tetragonal CaGdCo$_4$As$_4$ (P4/mmm, #123); PBEsol; phonon-limited resistivity at 300 K along the best direction: 18.11 μΩ cm; mean spin polarisation of a current that phonons alone scatter: 9 %; size of the mean spin polarisation of a current that phonons alone scatter: 9 %; largest spin polarisation along any direction of a current that phonons alone scatter: 22 %
orthorhombic YSnSi (Cmcm, #63); PBEsol; phonon-limited resistivity at 300 K along the best direction: 9.94 μΩ cm; ratio of the highest to the lowest resistivity by direction: 3.44; phonon-limited resistivity at 77 K by Ziman's formula: 2.53 μΩ cm; rise of the phonon-limited resistivity with temperature at 300 K: 0.362 % per K; Drude lifetime of the electrons at 300 K: 11.4 fs; plasma energy in PBEsol: 5.27 eV
Fe2Co3Al (P4/mmm); PBEsol; phonon-limited resistivity at 300 K along the best direction: 5.05 μΩ cm; mean spin polarisation of a current that phonons alone scatter: 89 %; size of the mean spin polarisation of a current that phonons alone scatter: 89 %; largest spin polarisation along any direction of a current that phonons alone scatter: 95 %
hexagonal HfFe$_6$Sn$_6$ (P6/mmm, #191); PBEsol; phonon-limited resistivity at 300 K along the best direction: 73.65 μΩ cm; size of the mean spin polarisation of a current that phonons alone scatter: 0.00 %; largest spin polarisation along any direction of a current that phonons alone scatter: 0.00 %
Mn3Si (Pm-3m); PBEsol; phonon-limited resistivity at 300 K along the best direction: 45.61 μΩ cm; mean spin polarisation of a current that phonons alone scatter: -3 %; size of the mean spin polarisation of a current that phonons alone scatter: 3 %; largest spin polarisation along any direction of a current that phonons alone scatter: 73 %
NaCl-type SmBi; PBEsol; phonon-limited resistivity at 300 K along the best direction: 21.81 μΩ cm; ratio of the highest to the lowest resistivity by direction: 1.00; phonon-limited resistivity at 77 K by Ziman's formula: 4.27 μΩ cm; rise of the phonon-limited resistivity with temperature at 300 K: 0.347 % per K; Drude lifetime of the electrons at 300 K: 31.1 fs; plasma energy in PBEsol: 2.68 eV
orthorhombic CsPt$_{10}$As$_3$ (Amm2, #38); r2SCAN; phonon-limited resistivity at 300 K along the best direction: 30.18 μΩ cm; ratio of the highest to the lowest resistivity by direction: 22.57; phonon-limited resistivity at 77 K by Ziman's formula in r2SCAN: 9.94 μΩ cm; rise of the phonon-limited resistivity with temperature at 300 K in r2SCAN: 0.343 % per K; Drude lifetime of the electrons at 300 K in r2SCAN: 9.8 fs; plasma energy in r2SCAN: 3.30 eV
orthorhombic Ni$_2$GaGe (Pmm2, #25), spin-orbit: if heavy; r2SCAN; phonon-limited resistivity at 300 K along the best direction: 6.28 μΩ cm; ratio of the highest to the lowest resistivity by direction: 6.75; phonon-limited resistivity at 77 K by Ziman's formula in r2SCAN, with any correction for spin-orbit coupling: 2.19 μΩ cm; rise of the phonon-limited resistivity with temperature at 300 K in r2SCAN, with any correction for spin-orbit coupling: 0.365 % per K; Drude lifetime of the electrons at 300 K in r2SCAN, with any correction for spin-orbit coupling: 15.7 fs; plasma energy in r2SCAN, with any correction for spin-orbit coupling: 4.65 eV
Fe2Ni3Pt3 (Im-3m); PBEsol; phonon-limited resistivity at 300 K along the best direction: 4.53 μΩ cm; mean spin polarisation of a current that phonons alone scatter: 86 %; size of the mean spin polarisation of a current that phonons alone scatter: 86 %; largest spin polarisation along any direction of a current that phonons alone scatter: 86 %
orthorhombic CoNi$_2$Ga$_2$Ge (Ama2, #40); r2SCAN; phonon-limited resistivity at 300 K along the best direction: 5.19 μΩ cm
ScZrN2 (P4/mmm), spin-orbit: if heavy; r2SCAN; phonon-limited resistivity at 300 K along the best direction: 15.99 μΩ cm; ratio of the highest to the lowest resistivity by direction: 1.39; phonon-limited resistivity at 77 K by Ziman's formula in r2SCAN, with any correction for spin-orbit coupling: 1.34 μΩ cm; rise of the phonon-limited resistivity with temperature at 300 K in r2SCAN, with any correction for spin-orbit coupling: 0.448 % per K; Drude lifetime of the electrons at 300 K in r2SCAN, with any correction for spin-orbit coupling: 7.8 fs; plasma energy in r2SCAN, with any correction for spin-orbit coupling: 5.95 eV
cubic Sc$_8$N$_7$ (Fm$\bar{3}$m, #225); PBEsol; phonon-limited resistivity at 300 K along the best direction: 19.66 μΩ cm; ratio of the highest to the lowest resistivity by direction: 1.00; phonon-limited resistivity at 77 K by Ziman's formula: 0.54 μΩ cm; rise of the phonon-limited resistivity with temperature at 300 K: 0.525 % per K; Drude lifetime of the electrons at 300 K: 28.7 fs; plasma energy in PBEsol: 2.94 eV
monoclinic Pr$_2$BC$_2$ (C2/m, #12); r2SCAN; phonon-limited resistivity at 300 K along the best direction: 16.34 μΩ cm; ratio of the highest to the lowest resistivity by direction: 2.19; phonon-limited resistivity at 77 K by Ziman's formula in r2SCAN: 3.32 μΩ cm; rise of the phonon-limited resistivity with temperature at 300 K in r2SCAN: 0.407 % per K; Drude lifetime of the electrons at 300 K in r2SCAN: 11.1 fs; plasma energy in r2SCAN: 4.18 eV
Mg8Cu2AgIn3 (P4/mmm), spin-orbit: if heavy; r2SCAN; phonon-limited resistivity at 300 K along the best direction: 6.31 μΩ cm; ratio of the highest to the lowest resistivity by direction: 2.62; phonon-limited resistivity at 77 K by Ziman's formula in r2SCAN, with any correction for spin-orbit coupling: 1.47 μΩ cm; rise of the phonon-limited resistivity with temperature at 300 K in r2SCAN, with any correction for spin-orbit coupling: 0.354 % per K; Drude lifetime of the electrons at 300 K in r2SCAN, with any correction for spin-orbit coupling: 12.3 fs; plasma energy in r2SCAN, with any correction for spin-orbit coupling: 7.07 eV
ZrN (P63/mmc); r2SCAN; phonon-limited resistivity at 300 K along the best direction: 18.28 μΩ cm; ratio of the highest to the lowest resistivity by direction: 2.63; phonon-limited resistivity at 77 K by Ziman's formula in r2SCAN: 2.13 μΩ cm; rise of the phonon-limited resistivity with temperature at 300 K in r2SCAN: 0.458 % per K; Drude lifetime of the electrons at 300 K in r2SCAN: 29.0 fs; plasma energy in r2SCAN: 2.33 eV; vs experiment: ZrN (Fm-3m): plasma energy = 8.08 eV (film, Drude-Lorentz fit to a published dielectric function)
orthorhombic Gd$_2$Mn$_2$Ni$_5$Cu$_3$ (Cmcm, #63); PBEsol; phonon-limited resistivity at 300 K along the best direction: 23.74 μΩ cm; mean spin polarisation of a current that phonons alone scatter: -77 %; size of the mean spin polarisation of a current that phonons alone scatter: 77 %; largest spin polarisation along any direction of a current that phonons alone scatter: 83 %
orthorhombic VMn$_2$Co$_3$Ge$_3$ (Amm2, #38); PBEsol; phonon-limited resistivity at 300 K along the best direction: 82.14 μΩ cm; mean spin polarisation of a current that phonons alone scatter: 24 %; size of the mean spin polarisation of a current that phonons alone scatter: 24 %; largest spin polarisation along any direction of a current that phonons alone scatter: 71 %
tetragonal Nb$_4$MoBe$_2$Si (I4/mcm, #140); PBEsol; phonon-limited resistivity at 300 K along the best direction: 57.45 μΩ cm; ratio of the highest to the lowest resistivity by direction: 1.01; phonon-limited resistivity at 77 K by Ziman's formula: 7.31 μΩ cm; rise of the phonon-limited resistivity with temperature at 300 K: 0.385 % per K; Drude lifetime of the electrons at 300 K: 10.5 fs; plasma energy in PBEsol: 2.85 eV
tetragonal Fe$_2$NiBe$_2$Ga (P4/mmm, #123); PBEsol; phonon-limited resistivity at 300 K along the best direction: 28.89 μΩ cm; size of the mean spin polarisation of a current that phonons alone scatter: 0.00 %; largest spin polarisation along any direction of a current that phonons alone scatter: 0.00 %
Mg11N (P-3m1); r2SCAN; phonon-limited resistivity at 300 K along the best direction: 9.13 μΩ cm; ratio of the highest to the lowest resistivity by direction: 3.15; phonon-limited resistivity at 77 K by Ziman's formula in r2SCAN: 1.46 μΩ cm; rise of the phonon-limited resistivity with temperature at 300 K in r2SCAN: 0.382 % per K; Drude lifetime of the electrons at 300 K in r2SCAN: 18.1 fs; plasma energy in r2SCAN: 4.79 eV
CsCl-type YRh; PBEsol; phonon-limited resistivity at 300 K along the best direction: 7.06 μΩ cm; ratio of the highest to the lowest resistivity by direction: 1.00; phonon-limited resistivity at 77 K by Ziman's formula: 1.35 μΩ cm; rise of the phonon-limited resistivity with temperature at 300 K: 0.350 % per K; Drude lifetime of the electrons at 300 K: 36.0 fs; plasma energy in PBEsol: 4.39 eV
tetragonal PmMg$_2$Cu$_4$Ge$_4$ (I4/mmm, #139); r2SCAN; phonon-limited resistivity at 300 K along the best direction: 11.22 μΩ cm; ratio of the highest to the lowest resistivity by direction: 2.09; phonon-limited resistivity at 77 K by Ziman's formula in r2SCAN: 2.31 μΩ cm; rise of the phonon-limited resistivity with temperature at 300 K in r2SCAN: 0.358 % per K; Drude lifetime of the electrons at 300 K in r2SCAN: 14.3 fs; plasma energy in r2SCAN: 5.02 eV
tetragonal ThB$_4$ (P4/mbm, #127); PBEsol; phonon-limited resistivity at 300 K along the best direction: 5.41 μΩ cm; ratio of the highest to the lowest resistivity by direction: 2.06; phonon-limited resistivity at 77 K by Ziman's formula: 0.61 μΩ cm; rise of the phonon-limited resistivity with temperature at 300 K: 0.544 % per K; Drude lifetime of the electrons at 300 K: 24.8 fs; plasma energy in PBEsol: 4.89 eV
orthorhombic ZrGa$_2$ (Cmmm, #65); r2SCAN; phonon-limited resistivity at 300 K along the best direction: 16.70 μΩ cm; ratio of the highest to the lowest resistivity by direction: 1.77; phonon-limited resistivity at 77 K by Ziman's formula in r2SCAN: 3.17 μΩ cm; rise of the phonon-limited resistivity with temperature at 300 K in r2SCAN: 0.362 % per K; Drude lifetime of the electrons at 300 K in r2SCAN: 13.6 fs; plasma energy in r2SCAN: 4.20 eV